Simulation summary

When alpha-CsCl in Pm-3m is calculated with HSE, the computed smallest direct gap is 6.545 eV. In the lab, it shows a band gap of 8.3 eV.

We ran GGA-PBEsol on Ga6P3Sb2As in #5 and found that its computed smallest direct gap is 0.367 eV.

When a (1 1 0)-oriented surface of diamond (C) (d_slab = 3.8 Å, hydrogen termination) is calculated with HSE, the computed smallest direct gap is 3.585 eV. In experiments on bulk C (diamond, Fd-3m), the smallest direct gap is 7.02 eV (single crystal, 295 K, type IIb, optical).

When the (010) surface of SnSi2Ge3 in Imm2 (6.1 Å film, hydrogen-capped) is calculated with AM05, the computed smallest direct gap is 1.206 eV.